Calculated properties

crystal  symmetry  lab value  theory  volume [Å³/atom]
CsCl-type PdLu  -  volume 19.91 Å³/atom (diffraction)  revPBE+D3  19.4
double perovskite barium magnesium tungstate  -  volume 13.35 Å³/atom (diffraction)  DFT-r2SCAN  13.3
2MC-Sb5O7I  -  volume 19.20 Å³/atom (diffraction)  vdW-DF2  22.0
CuBaTeF  P4/nmm, tetragonal  -  revPBE+D3  22.3
Ir2Ho  Fd-3m, cubic  volume 17.51 Å³/atom (diffraction)  PET-OMat (a learned potential that was trained on PBE), at its own relaxed structure and not DFT's  18.0
zinc blende indium phosphide  -  volume 25.41 Å³/atom (diffraction)  DFT-HSE06  25.7
Ru2VSi  Fm-3m  -  vdW-DF-cx  12.7
Al20V2La  Fd-3m, cubic  volume 16.99 Å³/atom (293 K, diffraction)  vdW-DF3-opt2  16.7
rock salt europium telluride  Fm-3m, cubic  volume 35.68 Å³/atom (diffraction)  vdW-DF-cx  33.0
AlB2-type yttrium diboride  -  volume 12.12 Å³/atom (diffraction)  rev-vdW-DF2  12.0
La5Ge3  P6_3/mcm, hexagonal  -  r²SCANh  30.7
kyawthuite (bismuth antimonate)  -  volume 12.86 Å³/atom (293 K, diffraction)  r²SCANh  13.0
skutterudite cobalt triantimonide  -  volume 23.69 Å³/atom (diffraction)  RPBE  24.2
alpha-titanium  P6_3/mmc, hexagonal  volume 17.64 Å³/atom (diffraction)  r²SCAN+D4  17.2
In3La  Pm-3m, cubic  -  DFT-r2SCAN  27.1
B20 CoSi  P213  -  PET-OMATPES (a learned potential that was trained on r²SCAN), at its own relaxed structure and not DFT's  10.5